Measurements on unstrained Co3O4 (Fd-3m) find a volume of 9.43 Å³/atom (296 K, diffraction). spinel tricobalt tetraoxide (under biaxial strain of -1.5% in the (111) plane) was studied in SevenNet-l3i5 (machine-learned potential) (remark: not the ground state), where its volume equals 9.6 Å3/atom.

orthorhombic Br5 Cd1 I1 Rb2 Sn1 (space group Pmmm, #47) was studied in PET-OMat-S (machine-learned potential), where its volume equals 39.1 Å3/atom.

Measurements on LaB6 (Pm-3m) at ambient pressure find a volume of 10.26 Å³/atom (diffraction). Within r2SCAN+D3(BJ), cubic lanthanum hexaboride (space group Pm-3m, #221) (pressure: 7.5 GPa) is found to have a volume of 9.7 Å3/atom.

In experiments on NbO2 (I41/a), the volume is 11.68 Å³/atom (diffraction). Within WC, monoclinic niobium(IV) oxide (space group C2/m, #12) is found to have a volume of 13.4 Å3/atom.

KAu3S2 (space group C2/m) (+2.25% uniaxial strain along [001]) was studied in r2SCAN meta-GGA, where its volume equals 26.3 Å3/atom.

Within Stillinger-Weber (force field), orthorhombic Cd1 Hg2 S5 Zn2 (space group Imm2, #44) (under biaxial strain of +0.75% in the (010) plane) is found to have a volume of 23.1 Å3/atom.

Within PET-OMat-S (machine-learned potential), trigonal K1 Na1 Nb1 Se2 (space group P3m1, #156) is found to have a volume of 27.4 Å3/atom.

Within DFT (PBEsol), GeSiO4 (space group P-6m2) is found to have a volume of 18.9 Å3/atom.

Measurements on SiO2 (P3221) find a volume of 12.58 Å³/atom (298 K, diffraction). Within DFT-LDA, orthorhombic silicon(IV) oxide (space group Fddd, #70) is found to have a volume of 13.4 Å3/atom.

Within DFT-LDA, trigonal ordered Ga₀.₅In₀.₅Sb (space group P3m1, #156) is found to have a volume of 30.7 Å3/atom.

In the lab, SiC (R3m) shows a volume of 10.37 Å³/atom (24-layer polytype, diffraction). Within DFT (PBEsol), 24R-carborundum (space group R3m, #160) is found to have a volume of 10.5 Å3/atom.

trigonal Cr1 N3 V1 W1 (space group P3m1, #156) was studied in DFT (PBEsol), where its volume equals 8.9 Å3/atom.

Experimentally, Cu2S (P43212) has a volume of 15.02 Å³/atom (diffraction). rhombohedral dicopper sulfide (space group R-3m, #166) was studied in DFT (PBEsol), where its volume equals 19.5 Å3/atom.

Cd2ZnSeTe2 (space group Imm2) (+1% biaxial strain in the (100) plane) was studied in Stillinger-Weber (force field), where its volume equals 30.2 Å3/atom.

hexagonal C2 Si1 Ta1 (space group P6₃mc, #186) was studied in MACE-MPA-0 (machine-learned potential), where its volume equals 12.5 Å3/atom.

Measurements on MoAs2 (C2) find a volume of 16.77 Å³/atom (diffraction). MoAs2 (space group C2/m) (started as C2/m) was studied in PET-OMat-S (machine-learned potential), where its volume equals 17.2 Å3/atom.